La5Pb3 [P6_3/mcm] by r²SCAN => {0001} Wulff area fraction 4.3 %
Y2Ni3Rh [R-3m], compare: elements by RPBE => V_0 (RPBE) 16.56 Å^3/atom, ΔE_f (RPBE) -0.507 eV/atom
Pt5Te4 [P2_1/c], interstitial He by r²SCAN => binding energy for single-He insertion -1.26 eV, lattice volume expansion due to a single helium interstitial 5.0 Å3, total magnetic moment of the cell with one extra He atom relative to the pristine cell 0.00 μ_B
NaBa7(O2)8 [I4mm] by GGA-PBEsol (remark: the magnetic order is undecided) => largest local moment 0.06 μ_B, saturation magnetisation μ_0M_s 0.03 T, Fermi-level spin polarization magnitude 70 %, energy change from FM to the most stable non-FM ordering 1 meV per magnetic atom
Mn5O8 [C2/m] by r2SCAN+U => maximum zone-center phonon frequency without the nonanalytic correction 694 1/cm
MnVO4 [Imma] by r2SCAN (on a learned potential's structures, which DFT didn't relax again where its forces were small, with any size correction from that potential's own relaxations) => diffusion barrier of interstitial hydrogen along the most favourable path 0.86 eV
AgMg2AlTe4 [I-42m], (102) facet by r2SCAN+rVV10 => surface energy σ 0.47 J m⁻²
SeF6 [R-3], (2-1-13) surface by r2SCAN+rVV10 => surface energy σ 0.12 J m⁻²
NiSi2P3 [Imm2] by r²SCAN => elastic shear modulus 62 GPa, Young modulus 158 GPa
PrYO3 [Pnma] by r²SCAN => D_calc 6.12 g/cm3, energy above the lowest-energy combination of other phases 26 meV per atom
Al2Si2O7 [C2/c], interstitial H by the study of a defect in DD-RSH-CAM (with r2SCAN's lattice and size correction) => E_C − E_D (DD-RSH-CAM) 2.75 eV, defect acceptor level above the VBM (DD-RSH-CAM) 6.96 eV, deepest defect level from the nearest band edge (DD-RSH-CAM) 2.75 eV, DD-RSH-CAM formation energy of H_i⁺ at the VBM referenced to H2 gas -4.09 eV
Pd8IrSe15 [P1] by r2SCAN+rVV10 => E_f -0.22 eV/atom
La24GaTi7O48 [Cm] by HSE (remark: the magnetic order is undecided) => largest local moment 0.62 μ_B, saturation magnetisation μ_0M_s 0.01 T
Hg2ZnS3 [Cmc2_1] by r2SCAN+rVV10 => D_calc 6.70 g/cm3, energy above the lowest-energy combination of other phases 32 meV per atom, crystal binding energy relative to isolated atoms 2.52 eV/atom
Nb5Ru [Cmmm], (010) facet by r²SCAN (remark: on the Nb side of (010), next to Nb) => ΔE‡_diss(N2*, r²SCAN) 1.08 eV, r²SCAN co-adsorption energy of adjacent N2 fragments -3.49 eV
YAB (YAl3(BO3)4), (10-11) facet by r²SCAN (remark: from the mean of two faces 0.3 eV apart) => E_vac − E_CBM (semilocal DFT) 1.76 eV, VBM depth below vacuum (semi-local functional) 7.86 eV
chalcopyrite AgGaSe2 [I-42d], no spin by r2SCAN+rVV10 => D_calc 5.69 g/cm3, crystal binding energy relative to isolated atoms 3.42 eV/atom; vs lab value: AgGaSe2 (I-42d): density 5.71 g/cm³ (single crystal), cohesive energy 3.651 eV per atom (mass spectrometry)
PaAl3 [P6_3/mmc] by r²SCAN => E_f -0.28 eV/atom
Be8Si8Sb15Te [C2] by HSEsol => E_f 0.04 eV/atom
LaRh5P2 [Immm], (103) surface by r²SCAN => surface energy σ 1.54 J m⁻²
Ti5TaC5 [C2/m], (101) facet by r²SCAN => workfunction 3.90 eV
PtGeSe [Pca21] by r2SCANh => volume 18.4 Å^3/atom; vs lab value: volume 18.24 Å³/atom (diffraction)
SrCa3Sn4O12 [Pm], (121) facet by r²SCAN => surface energy σ 1.43 J m⁻²
Cd31VSe32 [C2/m] by r²SCAN => D_calc 6.87 g/cm3, energy above the lowest-energy combination of other phases 104 meV per atom, crystal binding energy relative to isolated atoms 2.52 eV/atom, DOS at the Fermi level 0.10 per eV per atom
ilmenite-type ZnMnO3 by r2SCAN+U => E_f -1.82 eV/atom
Ga3AsTeSe2 [Cm], (100) facet by r2SCAN+rVV10 (remark: may be polar) => surface energy σ 0.60 J m⁻²
PbZrO3 [I4/m], (100) facet by r²SCAN => surface energy σ 0.42 J m⁻²
TiV2C2 [Immm], interstitial O by r²SCAN => binding energy for single-O insertion 4.21 eV, lattice volume expansion due to a single oxygen interstitial 0.4 Å3, total magnetic moment of the cell with one extra O atom relative to the pristine cell 0.00 μ_B
matlockite-type PbBrF, (110) facet by HSE06, as a correction to r2SCAN+rVV10 (remark: about 0.7 eV less on a face of like energy) => E_vac − E_VBM (HSE06) 6.96 eV, EA (HSE06) 3.42 eV
Sr3Ga2As4 [C2/c], light: sun, lifetime: 1, gap: HSE06, bands: semilocal by a photovoltaic cell's simulation (drift-diffusion, with HSE06's gap and AMSET on r2SCAN's bands) => photovoltaic efficiency η in sunlight 12.1 %, Voc (solar illumination) 0.65 V, short-circuit current per unit incident power under solar illumination 256 mA/W, fill factor under solar illumination 73 %
CaLu2ZrN4 [Fmm2] by r²SCAN => volume 13.3 Å^3/atom
Li3Ni4Ge2 [P-3m1], compare: mixture by LDA against the same mixture relaxed again => LDA energy relative to the mixture of competing phases 11 meV per atom